DFT results

| compound | space group | system | functional | remark | result | observed |
|---|---|---|---|---|---|---|
| In₂TeS | No. 31 | - | PET-OMAD-S (machine-learned potential) | doubtful | mean lattice thermal conductivity at 300 K 1.835 W/(m K); mean lattice thermal conductivity at 300 K with a single isotope of each element 1.843 W/(m K) | - |
| rock salt NaBr | - | - | PET-MAD-S 1.6 (machine-learned potential) | - | mean lattice thermal conductivity at 300 K 3.087 W/(m K); mean lattice thermal conductivity at 300 K with a single isotope of each element 3.103 W/(m K) | thermal conductivity = 2.5 W/(m K) (298 K) |
| zinc blende GaN | No. 216 | at 12 GPa | r2SCAN | - | mean lattice thermal conductivity at 300 K 283.5 W/(m K); mean lattice thermal conductivity at 300 K with a single isotope of each element 381.0 W/(m K) | GaN (P63mc) at ambient pressure: thermal conductivity = 220 W/(m K) |
| GaAs | - | - | r2SCAN | - | mean lattice thermal conductivity at 300 K 43.75 W/(m K); mean lattice thermal conductivity at 300 K with a single isotope of each element 44.90 W/(m K) | thermal conductivity = 0.46 W/(cm K), or 46 W/(m K) (300 K) |
| GaAl₅N₆ | No. 156 | - | PET-OMat-S+D3(BJ) (machine-learned potential) | - | mean lattice thermal conductivity at 300 K 133.3 W/(m K); lattice thermal conductivity across the c axis at 300 K 164.3 W/(m K); lattice thermal conductivity along the c axis at 300 K 71.38 W/(m K); mean lattice thermal conductivity at 300 K with a single isotope of each element 137.8 W/(m K) | - |
| YScInN₃ | No. 156 | (10-10) biaxial strain, ε = -2.25% | PET-MAD-S 1.6 (machine-learned potential) | - | mean lattice thermal conductivity at 300 K 11.46 W/(m K); lattice thermal conductivity across the c axis at 300 K 12.12 W/(m K); lattice thermal conductivity along the c axis at 300 K 10.15 W/(m K); mean lattice thermal conductivity at 300 K with a single isotope of each element 11.47 W/(m K) | - |
| NbFeSb half-Heusler | - | - | PBEsol | - | mean lattice thermal conductivity at 300 K 28.30 W/(m K); mean lattice thermal conductivity at 300 K with a single isotope of each element 28.57 W/(m K) | thermal conductivity = 17 W/(m K) (polycrystal, 295 K) |
| KLiCdSe₂ | No. 156 | - | r2SCAN | - | mean lattice thermal conductivity at 300 K 1.942 W/(m K); lattice thermal conductivity across the c axis at 300 K 2.348 W/(m K); lattice thermal conductivity along the c axis at 300 K 1.129 W/(m K); mean lattice thermal conductivity at 300 K with a single isotope of each element 1.967 W/(m K) | - |
| hexagonal CdS | - | -2% uniaxial deformation along [11-20] | PET-OMAD-S (machine-learned potential) | - | mean lattice thermal conductivity at 300 K 14.04 W/(m K); lattice thermal conductivity across the c axis at 300 K 13.15 W/(m K); lattice thermal conductivity along the c axis at 300 K 15.80 W/(m K); mean lattice thermal conductivity at 300 K with a single isotope of each element 14.77 W/(m K) | unstrained CdS (P63mc): thermal conductivity = 20 W/(m K) (283 K, handbook value), thermal conductivity = 20 W/(m K) (along c, 300 K); unstrained CdS (greenockite, P63mc): thermal conductivity = 14 W/(m K) (in the basal plane) |
| Al₅P₄As | No. 82 | at 1.5 GPa | PET-OMat-S (machine-learned potential) | - | mean lattice thermal conductivity at 300 K 40.42 W/(m K); lattice thermal conductivity across the c axis at 300 K 40.83 W/(m K); lattice thermal conductivity along the c axis at 300 K 39.62 W/(m K); mean lattice thermal conductivity at 300 K with a single isotope of each element 40.42 W/(m K) | - |
| AlN | F-43m | - | r2SCAN | - | mean lattice thermal conductivity at 300 K 308.7 W/(m K); mean lattice thermal conductivity at 300 K with a single isotope of each element 309.2 W/(m K) | AlN (hexagonal, P63mc): thermal conductivity = 285 W/(m K) |
| MgCdHg2Te4 | I-42m | - | r2SCAN | doubtful: two programs disagree under PBEsol | mean lattice thermal conductivity at 300 K 0.987 W/(m K); lattice thermal conductivity across the c axis at 300 K 1.084 W/(m K); lattice thermal conductivity along the c axis at 300 K 0.794 W/(m K); mean lattice thermal conductivity at 300 K with a single isotope of each element 0.992 W/(m K) | - |
| Cu2InGaS4 | I-4 | - | PET-OMAD-S+D3(BJ) (machine-learned potential) | - | mean lattice thermal conductivity at 300 K 7.468 W/(m K); lattice thermal conductivity across the c axis at 300 K 7.575 W/(m K); lattice thermal conductivity along the c axis at 300 K 7.253 W/(m K); mean lattice thermal conductivity at 300 K with a single isotope of each element 7.522 W/(m K) | - |
| MgHg4STe4 | Imm2 | - | r2SCAN | - | mean lattice thermal conductivity at 300 K 0.500 W/(m K); mean lattice thermal conductivity at 300 K with a single isotope of each element 0.503 W/(m K) | - |
| MgZnO₂ | No. 59 | - | PET-OMAD-S (machine-learned potential) | - | mean lattice thermal conductivity at 300 K 10.02 W/(m K); mean lattice thermal conductivity at 300 K with a single isotope of each element 10.17 W/(m K) | - |
| Zn₂SiO₄ | No. 122 | - | PET-OMat-S (machine-learned potential) | - | mean lattice thermal conductivity at 300 K 9.438 W/(m K); lattice thermal conductivity across the c axis at 300 K 9.309 W/(m K); lattice thermal conductivity along the c axis at 300 K 9.696 W/(m K); mean lattice thermal conductivity at 300 K with a single isotope of each element 9.672 W/(m K) | - |